HSE06@PBE run on monoclinic NaLiAl2O4 (C2/m), sheared by +1.2% between the [001] and [010] axes finished: calculated direct band gap = 7.439 eV
MACE-MPA-0 (machine-learned potential) run on rhombohedral MnGeO3 (R3c) finished: volume = 11 Å^3/atom [measured: MnGeO3 (Pbca): volume = 12.20 Å³/atom (diffraction)]
r2SCAN run on cubic HgF (F-43m) finished: DOS near E_F (about ±0.2 eV) = 0.389 states/eV per atom, Fermi velocity averaged over the Fermi surface = 6.264 10⁵ m/s
PET-OMAD-S (machine-learned potential) run on Li2NbTaSe6 (R-3) finished: incompressibility = 46 GPa
PBEsol run on hexagonal SiP2O7 (P6_3/m), (0001) biaxial strain, ε = +3% (remark: doubtful) finished: lowest q = 0 optical phonon frequency ν_opt (minus sign if imaginary) = 68.78 1/cm
PBEsol run on Sc2Sb2SeTe5 (Cm) finished: ΔE_f = -0.7 eV/atom
PET-OMAD-S (machine-learned potential) run on tetragonal SnPbTe2 (P4/nmm) finished: lowest q = 0 optical phonon frequency ν_opt (minus sign if imaginary) = 15.34 1/cm
PBE run on tetragonal BaTiO3 (I4/m), (001) biaxial strain, ε = -2% (remark: doubtful) finished: electron effective mass = 1.75 m0 [measured: unstrained BaTiO3 (P4mm): electron mass = 6.5 m_e]
PBEsol run on rhombohedral perovskite LaAlO3, at 12 GPa finished: lowest q = 0 optical phonon frequency ν_opt (minus sign if imaginary) = 29.07 1/cm, average high-frequency dielectric constant = 4.789 [measured: LaAlO3 (perovskite, R-3c) at ambient pressure: electronic permittivity = 4.51 (single crystal, FTIR reflectivity with factorized TO-LO fit)]
MACE-MPA-0 (machine-learned potential) run on orthorhombic IrNi3 (Pmm2) finished: G_H = 100.5 GPa, Young's modulus (Voigt–Reuss–Hill average) = 264.7 GPa, Hill-averaged Poisson ratio = 0.317, polycrystalline longitudinal sound velocity = 5.420 km s⁻¹, S-wave velocity of the polycrystalline material = 2.804 km s⁻¹, Debye temperature from elastic wave velocities = 408.6 K
PBE run on rhombohedral GaSnN2 (R-3m), at 7.5 GPa finished: DOS near E_F (about ±0.2 eV) = 0.221 states/eV per atom, Fermi velocity averaged over the Fermi surface = 8.475 10⁵ m/s
r2SCAN run on SnPtS4, 2D sheet, +3% uniaxial strain along the shortest lattice vector, other dimensions fixed finished: strain energy per atom = 9.320 meV per atom, uniaxial membrane stress (negative in compression) = 2.665 N/m
PBEsol run on orthorhombic Pb2ZrTiO6 (Pmm2) finished: unit-cell parameter a = 4.008 Å, lattice parameter b = 7.934 Å, unit-cell edge length c = 4.273 Å, density = 7.938 g/cm3, mean nearest-neighbour distance = 2.033 Å, shortest bond length from O to its first coordination sphere = 1.759 Å
PBE+D3(BJ) run on hexagonal WMoSe2Te2 (P-6m2), +1% biaxial strain in (0001), no Poisson relaxation finished: strain energy per atom = 2.509 meV per atom, mean in-plane stress σ_∥ (positive = tensile) = 1.900 GPa
PBE+D3(BJ) run on orthorhombic Ti2W3 (Fmmm), (010) biaxial strain, ε = -0.75% finished: DOS near E_F (about ±0.2 eV) = 1.091 states/eV per atom, strain energy per atom = 1.946 meV per atom, mean in-plane stress σ_∥ (positive = tensile) = -2.777 GPa
GW (G0W0 from PBE) run on monoclinic ordered GaP0.5As0.5 (Cm) finished: calculated E_g = 1.6 eV [measured: GaP0.5As0.5 (alloy, F-43m): band gap = 2.05 eV]